Calculated properties

Within PET-OMat-S (machine-learned potential), orthorhombic CuVSSe in Pmm2 (+1% (001) biaxial strain, out-of-plane dimension fixed) is found to have a strain energy of 1.950 meV per atom and a mean in-plane stress (negative in compression) of 1.502 GPa.
In the lab, NiWO4 (P2/c) shows a smallest direct gap of 3.0 eV (nanostructure, UV-Vis-NIR absorbance) and an ordered moment of 2.25 μB (single crystal, for Ni, single-crystal neutron diffraction). monoclinic NiWO4 (antiferromagnetic order between adjacent (001) planes) was studied in B3LYP, where its theoretical min. direct gap equals 4.070 eV and its max. atomic spin moment ms equals 1.689 Bohr magnetons.
Within GGA-PBE, monoclinic KNaTiO3 in C2/c (-1.5% uniaxial strain parallel to [010]) (remark: doubtful) is found to have a directionally averaged hole effective mass (harmonic mean) of 2.527 mₑ.
Within PBE+U, rhombohedral Co6MnO8 in R-3m is found to have a lattice parameter a of 6.033 Å and a c-axis lattice parameter of 14.73 Å.
Measurements on unstrained Pr2O3 (P321) find a volume of 15.40 Å³/atom (diffraction). Within MACE-MPA-0 (machine-learned potential), A-type Pr2O3 in P-3m1 ((10-10) in-plane biaxial strain of +2%) is found to have a cell volume per atom of 16.3 Å^3/atom.
Within PBE+D3(BJ), rhombohedral ZrBr in R-3m ((0001) in-plane biaxial strain of +2.4%) (remark: doubtful) is found to have an average DOS within approximately ±0.2 eV of the Fermi level of 0.171 states/eV per atom.
Within GGA-PBE, Hg2ZnTe3 in C2 is found to have a K0 of 16 GPa.
Experimentally, GaSe (P-6m2) has a smallest direct gap of 2.03 eV (ε, single crystal, 300 K, from excitonic lineshape fit to absorption edge, E perpendicular to c, optical absorption). hexagonal GaSe in P-6m2 was studied in GW (G0W0 from PBEsol), where its theoretical min. direct gap equals 1.590 eV.
Within GGA-PBE, cubic MnCrGa2 in Fm-3m is found to have an average DOS within approximately ±0.2 eV of the Fermi level of 0.629 states/eV per atom, an average band velocity magnitude at EF of 3.290 10⁵ m/s, a spin polarisation near the Fermi level of -57.34 % and a max. atomic spin moment ms of 2.159 Bohr magnetons.
Within GGA-PBEsol, a 2D slab of HfPtS4 is found to have an ionisation energy of 6.01 eV.
Ga3As2Sb in I-4m2 was studied in r²SCAN, where its arithmetic mean of the Voigt and Reuss shear moduli equals 41.90 GPa, its aggregate Young's modulus Y (VRH) equals 103.8 GPa, its single-crystal elastic constant C11 equals 129.4 GPa, its single-crystal elastic constant C12 equals 22.79 GPa and its single-crystal elastic constant C13 equals 46.37 GPa.
Experiment gives CdTe (P63mc) a band gap of 1.47 eV (film, UV-Vis absorption). wurtzite CdTe in P63mc was studied in r²SCAN+rVV10, where its theoretical min. direct gap equals 1.218 eV.
hexagonal PdNiP in P-62m was studied in TPSS, where its average DOS within approximately ±0.2 eV of the Fermi level equals 0.622 states/eV per atom.
Within DFT-LDA, monoclinic ordered Ge0.75Si0.25O2 in P2 (+1.5% uniaxial strain parallel to [100]) is found to have a theoretical min. direct gap of 1.869 eV.
Within PET-OMat-S (machine-learned potential), hcp Sc in P63/mmc (at 3 GPa) is found to have a lowest optical-branch frequency at the BZ center (negative for an imaginary mode) of 128.7 cm^-1.
orthorhombic PtNi3Ge4 in Pmc21 (under uniaxial strain of +4.5% in the [100] direction, other dimensions fixed) was studied in DFT-LDA, where its average DOS within approximately ±0.4 eV of the Fermi level equals 0.322 states/eV per atom and its axial stress under uniaxial loading (tensile positive) equals 8.891 GPa.